Computed values

With GGA-PBEsol, we obtain for MgO₃Zn₂ (I4̄m2, tetragonal) an atomic volume of 11.8 Å³ per atom.

With MACE-MPA-0 (machine-learned potential), we obtain for SbAl (Pmmn) an atomic volume of 25.2 Å³ per atom. In experiments on SbAl (F-43m), the volume is 28.86 Å³/atom (diffraction).

Calculations on bcc lithium (relaxed from I4̄3d) with PET-OMat-S (machine-learned potential) yield an atomic volume of 20.2 Å³ per atom. Experiment gives it a volume of 21.61 Å³/atom (293 K, diffraction).

With PW91, we obtain for D019 Ni₃Zr an atomic volume of 13.2 Å³ per atom. Experimentally, it has a volume of 13.27 Å³/atom (diffraction).

With GGA-PBEsol, we obtain for CsI (Fm-3m) an atomic volume of 55.9 Å³ per atom. When CsI (Pm-3m) is measured, the volume is 47.62 Å³/atom (diffraction).

With PET-MAD-S 1.6 (machine-learned potential), we obtain for GaN₂Sc (R3̄m, rhombohedral) (+1% biaxial strain parallel to (0001)) an atomic volume of 10.5 Å³ per atom.

With PET-OMat-S (machine-learned potential), we obtain for 2H-silver indium oxide an atomic volume of 15.4 Å³ per atom. In the lab, AgInO2 (R-3m) shows a volume of 14.63 Å³/atom (diffraction).

Calculations on C₂MoTa (R3m, rhombohedral) with GGA-PBEsol yield an atomic volume of 13.1 Å³ per atom.

Calculations on palladium sulfide (P6₃/mmc, hexagonal) with GGA-PBE yield an atomic volume of 16.5 Å³ per atom. In experiments on PdS (P42/m), the volume is 17.08 Å³/atom (diffraction).

With PET-OMat-S (machine-learned potential), we obtain for Ru₂TaTi (P4/mmm, tetragonal) an atomic volume of 15.3 Å³ per atom.

With GGA-PBE, we obtain for MoZr (Pm3̄m, cubic) an atomic volume of 18.6 Å³ per atom.

With GGA-PBEsol, we obtain for Cu2O (Pn-3m) an atomic volume of 12.6 Å³ per atom. Experiment gives it a volume of 12.96 Å³/atom (diffraction).

With r²SCAN, we obtain for AlB2-type NbB2 (P6/mmm) (+1% uniaxial strain along [0001]) an atomic volume of 9.3 Å³ per atom.

With GGA-PBEsol, we obtain for fluorite-type Ga₂Pt an atomic volume of 17.3 Å³ per atom. Experiment gives it a volume of 17.21 Å³/atom (diffraction).

Calculations on lithium cyanamide (I4/mmm, tetragonal) with PET-MAD-S 1.6 (machine-learned potential) yield an atomic volume of 11.7 Å³ per atom. Measurements on Li2CN2 (I4/mmm) find a volume of 11.78 Å³/atom (diffraction).

Calculations on gallium antimonide (+0.75% biaxial strain parallel to (110)) with GGA-PBEsol yield an atomic volume of 28.8 Å³ per atom.

With PET-OMAD-S (machine-learned potential), we obtain for PbSSeSn (R3m, rhombohedral) an atomic volume of 26.0 Å³ per atom.

Calculations on AlInN₂ (P3m1, trigonal) (-0.8% biaxial strain parallel to (0001)) with AM05 yield an atomic volume of 12.9 Å³ per atom.

With GGA-PBEsol, we obtain for HfNbC2 (P-6m2) an atomic volume of 12.0 Å³ per atom.

With GGA-PBE, we obtain for gallium arsenide an atomic volume of 24.0 Å³ per atom. Experiment gives it a volume of 22.59 Å³/atom (diffraction).

Calculations on BaHg (R3̄m, rhombohedral) with GGA-PBEsol yield an atomic volume of 34.2 Å³ per atom.

With r²SCAN, we obtain for AgLi₂Pb (F4̄3m, cubic) an atomic volume of 18.7 Å³ per atom. In experiments on it, the volume is 18.61 Å³/atom (diffraction).

Calculations on calcium hexafluoroplumbate (Fm3̄m, cubic) with r²SCAN yield an atomic volume of 20.2 Å³ per atom.

With PET-OMat-S (machine-learned potential), we obtain for Cd2HgSeTe2 (I-4m2) an atomic volume of 34.3 Å³ per atom.